Simulation summary

Q: What does r2SCAN give for a sheet of Mo<sub>2</sub>S<sub>3</sub>Se (-0.75% uniaxial strain along the shortest lattice vector)?
A: The strain energy is 0.742 meV per atom and the 2D uniaxial stress σ (positive in tension) is -0.972 N/m.

Task: estimate the PBE result for orthorhombic Sb<sub>3</sub>O<sub>7</sub>F (Cmmm, no. 65) (under biaxial strain of -1% in the (010) plane).
Answer: DOS near E<sub>F</sub> (about ±0.4 eV) 0.056 states/eV per atom, strain energy 3.900 meV per atom and avg. in-plane stress (+ = tension) -4.661 GPa

Task: estimate the PBE result for rhombohedral HfZrO<sub>4</sub> (R-3m, no. 166) (in the unit cell of ZrTiO<sub>4</sub>).
Answer: calculated energy band gap 3.67 eV

Task: estimate the PBE result for TiCrCo4 (F-43m) (-2.25% biaxial strain in the (001) plane, other dimensions held).
Answer: magnetic moment 1.00 μB per atom

Q: What does PBEsol give for orthorhombic bismuth tantalate (BiTaO<sub>4</sub>) (Cmmm, no. 65)?
A: The ρ is 8.924 g/cm^3, the mean nearest-neighbour (NN) spacing is 2.037 Å, the cell parameter a is 7.194 Å, the unit cell dimension b is 7.303 Å, the c-axis length is 3.216 Å and the average distance from the Ta site to its 6 nearest neighbors is 2.011 Å.
Experimentally, BiTaO4 (phase not stated) has a density of 9.149 g/cm³ (from XRD lattice parameters).

Task: estimate the PET-OMat-S (machine-learned potential) result for monoclinic Pt<sub>3</sub>CoSi<sub>4</sub> (Pm, no. 6).
Answer: lowest optical-branch frequency at the BZ center (negative for an imaginary mode) 51.08 cm-1

Q: What does LDA give for cubic InErLi<sub>2</sub> (Fm-3m, no. 225) (remark: doubtful)?
A: The DOS near E<sub>F</sub> (about ±0.2 eV) is 4.429 states/eV per atom and the average v<sub>F</sub> is 0.521 10⁵ m/s.

Task: estimate the PET-OMAD-S (machine-learned potential) result for Ba2SrSi6 (P-3m1) (+0.75% biaxial strain in the (10-10) plane).
Answer: strain energy 0.639 meV per atom and avg. in-plane stress (+ = tension) 0.578 GPa

Task: estimate the Stillinger-Weber (force field) result for Hg3SSeTe (Imm2) (remark: without LO-TO splitting).
Answer: top zone-centre optical mode 333 cm-1

Q: What does LDA give for rhombohedral Co<sub>6</sub>Nb<sub>7</sub> (R-3m, no. 166) (under biaxial strain of +1.5% in the (0001) plane)?
A: The DOS near E<sub>F</sub> (about ±0.4 eV) is 1.133 states/eV per atom.

Task: estimate the r2SCAN result for Al3In (Pm-3m) (+1.5% biaxial strain in the (111) plane).
Answer: volume 18.7 Å³/atom

Task: estimate the PBE result for Sc2Mn2N3Cl3 (P-6m2).
Answer: volume 16.3 Å³/atom

Q: What does PBEsol give for hexagonal Ru<sub>2</sub>Pd<sub>2</sub>GeSi (P-6m2, no. 187)?
A: The formation energy per atom is -0.22 eV per atom.

Task: estimate the CHGNet 0.3.0 (machine-learned potential) result for orthorhombic iron orthoniobate (FeNbO<sub>4</sub>) (Cmmm, no. 65) (under biaxial strain of -1% in the (001) plane) (remark: not the ground state).
Answer: volume 11.4 Å³/atom
When unstrained FeNbO4 (P2/c) is measured, the volume is 10.82 Å³/atom (diffraction).

Task: estimate the PBEsol result for rhombohedral TiMg<sub>2</sub>GeO<sub>6</sub> (R3, no. 146) (under 15 GPa pressure).
Answer: electron effective mass 1.54 m_e

Task: estimate the r2SCAN result for trigonal Zn<sub>2</sub>SeO (P3m1, no. 156).
Answer: formation energy per atom -1.02 eV per atom

Task: estimate the MACE-MPA-0 (machine-learned potential) result for monoclinic Ti<sub>8</sub>Si<sub>5</sub>Ge<sub>3</sub> (C2/m, no. 12) (-3% (100) biaxial strain, out-of-plane dimension fixed) (remark: doubtful).
Answer: strain energy 31.27 meV per atom and avg. in-plane stress (+ = tension) -12.25 GPa

Task: estimate the PBEsol result for hexagonal LaBe<sub>2</sub>N<sub>2</sub>Cl (P-6m2, no. 187) (remark: doubtful).
Answer: directional harmonic mean hole mass ⟨1/m<sub>h</sub>*⟩⁻¹ 1.967 m_e

Task: estimate the GLLB-SC result for a sheet of mercury(II) bromide (HgBr<sub>2</sub>).
Answer: electron effective mass 0.64 m_e

Q: What does PBE give for Ti4B3C (Pm) (+0.8% biaxial strain in the (001) plane)?
A: The cell parameter a is 4.574 Å, the unit cell dimension b is 3.008 Å, the c-axis length is 6.042 Å, the ρ is 4.712 g/cm^3, the mean nearest-neighbour (NN) spacing is 2.052 Å and the min. B–1NN distance is 1.768 Å.

Task: estimate the revPBE result for Zn6Se5Te (P3m1).
Answer: calculated energy band gap 0.65 eV

Task: estimate the PBEsol result for ScGaAlN3 (P3m1).
Answer: static dielectric constant ε<sub>0</sub> 11.1

Task: estimate the PBEsol result for trigonal AlGa<sub>3</sub>N<sub>3</sub>As (P3m1, no. 156).
Answer: formation energy per atom -0.35 eV per atom

Task: estimate the PET-OMat-S (machine-learned potential) result for orthorhombic Ge<sub>3</sub>Si<sub>5</sub> (Pmm2, no. 25) (under biaxial strain of +3% in the (001) plane).
Answer: volume 22.3 Å³/atom